Computed values

rhombohedral Ta$_2$Ti$_3$Ge [R$\bar{3}$m] by HSE06 -> mean atomic volume 16.8 Å³/atom
monoclinic Cd$_2$Si$_2$PSbAs$_2$ [C2], +1% uniaxial strain parallel to [010] by r2SCAN0 -> mean atomic volume 24.4 Å³/atom
tetragonal Ba$_2$As [I4/mmm], (100) biaxial strain, ε = -1.5% by PBEsol -> mean atomic volume 34.9 Å³/atom [experiment: unstrained Ba2As (I4/mmm): volume = 38.07 Å³/atom (diffraction)]
tetragonal Mg$_4$Zn$_3$O$_7$ [I4/mmm], (001) biaxial strain, ε = -1.5% by r2SCAN -> mean atomic volume 9.3 Å³/atom